Simulation summary

When the (100) surface of K2AgAuS2 (C2/m) (12.1 Å film) is calculated with LAK, the ionization energy is 4.17 eV.

In experiments on the (110) surface of TiO2 (P42/mnm), the ionisation energy is 8.2 eV ((110) face). We ran DFT-HSE06 on a (1 1 0) slab of rutile TiO2 (6.5 Å thin film) and found that its ionization energy is 8.50 eV.

When a (1 0 0) slab of orthorhombic In2PAs (Pca2_1) (10.9 Å thin film) is calculated with DFT-PBEsol, the ionization energy is 4.91 eV.

We ran DFT-r2SCAN on a (1 0 0) slab of tetragonal SnGe4C (I-4m2) (5.7 Å film with H-terminated surfaces) and found that its ionization energy is 3.99 eV.

When a (1 1 0) slab of triclinic CuV2O6 (P-1) (6.4 Å thin film) is calculated with HISS, the ionization energy is 9.53 eV.

We ran r2SCAN+rVV10 on the (101) surface of BaCaPb (P4/nmm) (17.8 Å film) and found that its ionization energy is 3.85 eV.

When the (001) surface of IrAsTe (P213) (9.2 Å film) is calculated with r2SCAN+rVV10, the ionization energy is 4.99 eV.

When a (1 0 0) slab of tetragonal Cs2TeCl4Br2 (I4/mmm) (15.1 Å thin film) is calculated with PBEsol+D3(BJ), the ionization energy is 6.27 eV.